DFT results

Task: estimate the DFT-PBE result for SiGe (#164) (+1.6% biaxial strain in the (11-20) plane).
Answer: volume 22.6 Å³/atom

Task: estimate the WC result for MgHgZn<sub>2</sub>S<sub>4</sub> (#156) (P3m1 order with 40% unlike pairs) (remark: doubtful: it includes the strain energy of another functional's geometry).
Answer: total energy minus that of the P3m1 configuration in which 20% of pairs are unlike 0.838 meV atom⁻¹

Task: estimate the DFT (LDA) result for simple cubic Bi (#221).
Answer: Drude plasma energy ħω_p averaged over directions 11.53 eV, ab-plane unscreened plasma frequency 11.55 eV and mean ρ<sub>0</sub> × λ over crystal directions 6.604 10⁻¹⁶ Ω m²

Q: What does AM05 give for Zr<sub>6</sub>NbN<sub>7</sub> (#166) (-0.5% biaxial strain in the (0001) plane)?
A: The electronic DOS in a window of about ±0.4 eV centered on the Fermi energy is 0.325 states/eV per atom.

Q: What does BLYP give for BaSnZr<sub>2</sub>O<sub>6</sub> (#38)?
A: The formation enthalpy is -3.07 eV atom⁻¹.

Q: What does DFT-PBE give for a sheet of WMoSe4?
A: The lowest Γ-point phonon frequency excluding acoustic modes (imaginary reported as negative) is 99.89 cm⁻¹.

Task: estimate the DFT-PBEsol result for MnCd<sub>2</sub>S<sub>3</sub> (#119).
Answer: maximum site-projected spin moment 3.825 μB

Task: estimate the GLLB-SC result for rock-salt AgCl.
Answer: conduction-band effective mass 0.29 m_0
As measured, it has an electron mass of 0.43 m_e (polaron).

Task: estimate the DFT-PBEsol result for GaAlP<sub>2</sub> (#8).
Answer: volume 20.3 Å³/atom

Task: estimate the DFT-HSE06 result for Ba<sub>2</sub>ScNbO<sub>6</sub> (#25).
Answer: calculated VBM–CBM gap 2.48 eV

Task: estimate the DFT-PBEsol result for AlYO<sub>3</sub> (#156) (at 4 GPa).
Answer: volume 11.3 Å³/atom
Measurements on AlYO3 (P63/mmc) at ambient pressure find a volume of 12.34 Å³/atom (diffraction).

Task: estimate the PET-OMAD-S (machine-learned potential) result for WO3 (P-421m).
Answer: volume 13.9 Å³/atom
In the lab, WO3 (P21/c) shows a volume of 13.22 Å³/atom (diffraction).